First-principles data

## Y2PCl3 (P4/mmm)
PET-MAD-S 1.6 (machine-learned potential) results
K0: 58 GPa

## Ba4PbO5 (I4/mmm)
SevenNet-0 (machine-learned potential) results
K0: 65 GPa

## Ta6AlSiC4 (P-6m2)
MACE-MPA-0 (machine-learned potential) results
K0: 264 GPa

## zinc-blende ScN (F-43m)
GGA-PBE results
K0: 141 GPa
measured: ScN (Fm-3m): bulk modulus 221 GPa (powder, synchrotron XRD in a diamond anvil cell to 53.9 GPa)

## SiC (R-3m)
PET-MAD-S 1.6 (machine-learned potential) results
K0: 189 GPa
measured: SiC (β (cubic), F-43m): bulk modulus 224 GPa

## LiCuIBr (R3m)
PET-MAD-S 1.6 (machine-learned potential) results
K0: 29 GPa

## Zn5S2Se2Te (I-4m2)
PET-OMat-S (machine-learned potential) results
K0: 57 GPa

## CuAl3 (P4/mmm)
MACE-MPA-0 (machine-learned potential) results
K0: 99 GPa